Simulation summary

ZrTaMo2Ge2 in P4mm by r²SCAN => volume per atom 16.9 Å³/atom
ZnHg₃SeTe₃ in Pmm2 by r²SCAN => volume per atom 32.2 Å³/atom
RuPbF₆ in R3̄ by GGA-PBEsol => volume per atom 16.5 Å³/atom
In₄NAs₂Sb in I4̄ by r²SCAN => volume per atom 26.0 Å³/atom
CuBa₂Se₃ in Immm by r²SCAN => volume per atom 30.3 Å³/atom
ZrSHCl in R3m, -2.4% uniaxial strain along [1-100] by PET-OMat-S+D3(BJ) (machine-learned potential) => volume per atom 16.4 Å³/atom
Pb₂Sn₂S₂TeSe in Pm, [100] axis strained uniaxially by -1.2% by r2SCAN+rVV10 => volume per atom 28.4 Å³/atom
WCrV in Fmm2 by HSE06 => volume per atom 13.3 Å³/atom
ordered Si₀.₅Sn₀.₂₅Ge₀.₂₅ in Cc, [001] axis strained uniaxially by +1% by GGA-PBEsol => volume per atom 23.9 Å³/atom
AlBN₂ in Pmc2₁ by optPBE-vdW => volume per atom 8.2 Å³/atom
AlGaIn₂P₄ in P4̄m2 by BEEF-vdW => volume per atom 23.6 Å³/atom
CaNbSbO6 in Cm by GGA-PBEsol => volume per atom 13.8 Å³/atom
GaWHfC in P3̄m1 by GGA-PBEsol => volume per atom 14.4 Å³/atom
mercury(II) oxide (HgO) in P3₂21, under biaxial strain of +1.5% in the (112̄0) plane by HSE06+D3(BJ) => volume per atom 16.6 Å³/atom; vs experimental value: unstrained HgO (Imm2): volume 16.13 Å³/atom (diffraction)
Al₃P₂As in C222 by GFN1-xTB (tight binding) => volume per atom 21.4 Å³/atom
wurtzite CdS in P63mc, +4.5% biaxial strain in the (0001) plane by PBEsol+D3 => volume per atom 25.1 Å³/atom; vs experimental value: unstrained CdS (P63mc): volume 25.12 Å³/atom (diffraction)
Mg₂SrBaSi₂ in P4mm by HSE06 => volume per atom 27.1 Å³/atom
ZrMo₂CN₂ in I4/mmm by GGA-PBEsol => volume per atom 10.7 Å³/atom
PbGe₈Si₃ in P3m1 by HISS => volume per atom 22.9 Å³/atom
InSiO₃ in P3̄1m by MS-PBEl => volume per atom 13.8 Å³/atom
TiWS₂Se₂ in R3m by LDA => volume per atom 18.5 Å³/atom
Zn₂Au₂Sr in I4/mmm by MACE-MPA-0 (machine-learned potential) => volume per atom 22.1 Å³/atom
Pd5SnP in P4/mmm by r²SCAN => volume per atom 15.6 Å³/atom
PdRuTi₄ in P4/mmm, under biaxial strain of -1% in the (001) plane by PET-MAD-S 1.6 (machine-learned potential) => volume per atom 15.6 Å³/atom